First-principles data

formula & symmetry & theory & remark & result & experiment \\
\hline
rock-salt rubidium hydride & #225 & MACE-MPA-0 (a learned potential that was trained on PBE), at its own relaxed structure and not DFT's & - & mean atomic volume 26.9 Å³/atom & volume = 27.35 Å³/atom (298 K, diffraction) \\
Pb$_3$B$_3$O$_{10}$N & #62 & LAK & - & mean atomic volume 14.0 Å³/atom & volume = 13.46 Å³/atom (293 K, diffraction) \\
Ga$_2$Na$_2$GeS$_6$ & #43 & rev-vdW-DF2 & - & calculated E$_g$^dir 2.52 eV & band gap = 3.1 eV (orthorhombic) \\
Fe$_4$O$_5$ & #63 & AM05 & - & Fe spin moment 3.34 μ_B; O spin moment 0.15 μ_B & - \\
corundum-type vanadium sesquioxide & - & AM05 & - & mean atomic volume 9.4 Å³/atom & volume = 9.86 Å³/atom (diffraction) \\
FeV2O4 & Fd-3m & LAK & - & a-axis lattice constant 8.476 angstrom & a = 8.49 Å (H1_1 (spinel type), diffraction) \\
L12 Pd$_3$La & #221 & r²SCAN+rVV10 & - & a-axis lattice constant 4.178 angstrom & a = 4.233 Å (ordered Cu3Au type) \\
Bi2Mo2O9 & P21/c & r²SCAN+D3 & D3 may have made this false & static dielectric constant 31.3 & static permittivity = 38 (ceramic, at microwave frequency) \\